Crystal & Space group & Case & Functional & Remark & Result & measured \\
\hline
Sn$_{3}$Fe$_{13}$ & Pm$\bar{3}$m, #221 & - & SCAN+rVV10 & doubtful: it includes the strain energy of another functional's geometry & formation energy 0.00 eV per atom & - \\
Ti$_{2}$SiAs$_{3}$ & P$\bar{4}$m2, #115 & Ta$_{\mathrm{Ti}}$ defect, 1 in 8 & HSE12s & - & density of states within about 0.4 eV of the Fermi level 0.268 states/eV per atom & - \\
Zn$_{2}$Cu$_{7}$Y$_{3}$ & C2/m, #12 & Sc$_{\mathrm{Y}}$ defect (16-fold site), 1 in 9 & DFT (r2SCAN) & - & substitution energy -0.12 eV & - \\
Bi$_{2}$LaLi$_{2}$Na & C2/m, #12 & V$_{\mathrm{Li}}^{0}$ defect, 24-atom cell, from the pure elements & SevenNet-l3i5 (machine-learned potential) & - & formation energy 0.94 eV & - \\
Mo$_{4}$Ti$_{3}$ZrGe$_{4}$ & Pm, #6 & - & DFT (r2SCAN) & - & formation energy -0.54 eV per atom & - \\
Rb2MgMnF6 & P4/mmm & neutral Rb vacancy, 30-atom cell & hybrid DFT (HSE06) & not the ground state & theoretical widest gap near the Fermi level 3.303 eV; theoretical gap between filled and empty levels 0.606 eV; net spin moment of the cell 14 μB; largest spin moment on one atom 4.346 μB & - \\
Ta2Sn2S7Se & P3m1 & As substituting for S (site 1 of 7), 1 in 28 & MACE-MPA-0 (machine-learned potential) & doubtful: it includes the strain energy of another functional's geometry & substitution energy 1.62 eV & - \\
TiZr$_{2}$GeO$_{8}$ & C222, #21 & Hf$_{\mathrm{Ti}}$ defect, 1 in 4 & BEEF-vdW & - & theoretical widest gap near the Fermi level 2.873 eV; theoretical gap between filled and empty levels 2.873 eV & - \\
AgAuMg$_{2}$ (110) & Fm$\bar{3}$m, #225 & 13.9 Å film & HSEsol & doubtful: it includes the strain energy of another functional's geometry & surface energy 1.01 J/m² & - \\
LaTeO$_{4}$F & C2/m, #12 & - & hybrid DFT (HSE06) & - & lattice constant a 9.861 Å; lattice constant b 7.670 Å; lattice constant c 7.267 Å; density 4.414 g/cm³; mean distance to the nearest neighbour 1.954 Å; β of the conventional cell 106.9 ° & - \\
Ti$_{5}$GeSi$_{2}$ & Ama2, #40 & Si$_{\mathrm{i}}^{0}$ defect, 32-atom cell, from the pure elements & PET-OMat-S (machine-learned potential) & - & formation energy -0.49 eV & - \\
Cd4MnS4Se & I-4 & (100) surface, 9.2 Å film & DFT-PBEsol & - & magnetic moment 0.50 μB per atom & - \\
In$_{3}$Ir$_{2}$Ti$_{3}$ (10$\bar{1}$0) & P$\bar{6}$2m, #189 & 12.6 Å film & BEEF-vdW & doubtful: it includes the strain energy of another functional's geometry & surface energy 1.65 J/m² & - \\
Cu$_{2}$CsCl$_{2}$I & P2$_{1}$/m, #11 & - & PET-OMAD-S+D3(BJ) (machine-learned potential) & - & formation energy -1.00 eV per atom & - \\
NdSbTe (001) & P4/nmm, #129 & 9.2 Å film & DFT (r2SCAN) & - & magnetic moment 1.00 μB per atom & - \\
TaLi$_{8}$O$_{6}$ & R$\bar{3}$, #148 & S$_{\mathrm{O}}$ defect, 4.17% S & vdW-DF3-opt2 & - & density of states within about 0.4 eV of the Fermi level 0.326 states/eV per atom & - \\
epsilon1-copper germanide (001) & Pmmn, #59 & 13.5 Å film & r²SCAN+SOC & doubtful: it includes the strain energy of another functional's geometry & surface energy 1.04 J/m² & - \\
Zn$_{7}$Mg$_{2}$Sr$_{3}$ & C2/m, #12 & - & DFT-PBEsol & - & density of states within about 0.4 eV of the Fermi level 0.510 states/eV per atom & - \\
potassium triniobate & P2$_{1}$/m, #11 & - & DFT-PBEsol & doubtful: it relaxed to a cell whose proportions differ from the given one's by over 8% & theoretical widest gap near the Fermi level 2.671 eV; theoretical gap between filled and empty levels 2.671 eV & KNb3O8 (Cmcm): optical gap = 3.7 eV (at an unstated temperature, on a powder) \\
layered perovskite Sr2RuO4 & I4/mmm & - & SevenNet-0 (machine-learned potential) & - & formation energy -2.11 eV per atom & - \\
Cu$_{3}$LaS$_{3}$ & R$\bar{3}$, #148 & Ti$_{\mathrm{La}}$ defect, 1 in 4 & DFT (r2SCAN) & - & theoretical widest gap near the Fermi level 0.554 eV; theoretical gap between filled and empty levels 0.554 eV & - \\
ScY$_{4}$Se$_{7}$ & Cm, #8 & V$_{\mathrm{Se}}^{0}$ defect (site 4 of 7), 36-atom cell, from the pure elements & hybrid DFT (HSE06) & doubtful: it includes the strain energy of another functional's geometry & formation energy 4.45 eV & - \\
AgCoF4 & Cmmm & (010) surface, 14.5 Å film & PBEsol+U & not the ground state & surface energy 0.25 J/m² & - \\
epsilon-FeSi-type nickel monosilicide & - & Sn$_{\mathrm{Si}}$ defect, 1 in 16 & DFT (r2SCAN) & - & substitution energy 1.65 eV & - \\
CdTa$_{4}$C$_{2}$P & Amm2, #38 & - & DFT-PBEsol & doubtful: it relaxed to a cell whose proportions differ from the given one's by over 8% & volume 14.3 Å³ per atom & - \\
Al$_{2}$Hg$_{2}$AuAg$_{3}$Sc$_{8}$ & Cm, #8 & - & HSE12 & - & theoretical band gap 0.00 eV & - \\
dititanium nitride & P$\bar{3}$m1, #164 & V$_{\mathrm{N}}^{0}$ defect, 27-atom cell & DFT (r2SCAN) & - & mean outward shift of the defect site's first shell of neighbours 0.074 Å; largest shift of a host atom 0.075 Å & - \\
YbTlS$_{2}$ & R$\bar{3}$m, #166 & H$_{\mathrm{i}}^{0}$ defect, 28-atom cell, from the pure elements & hybrid DFT (HSE06) & doubtful: it includes the strain energy of another functional's geometry & formation energy 1.60 eV & - \\
IrAsTe (010) & Pca2$_{1}$, #29 & 12.3 Å film & r²SCAN+D3(BJ) & - & electron affinity 4.43 eV & - \\
HgSe & Pnma & sheet, 3 layers & rev-vdW-DF2 & - & hole mass (harmonic mean over directions) 0.154 m_e & - \\
TiHfSiGeO$_{8}$ & Imm2, #44 & - & SCAN & doubtful: the cell and its end members may not have kept one structure & energy of mixing from HfTiGe2O8 and HfTiSi2O8 in the Imm2 structure 2.830 meV/atom & - \\
GaNi$_{7}$P$_{2}$ (100) & I4/mmm, #139 & 7.2 Å film & DFT-PBEsol & - & work function 4.76 eV & - \\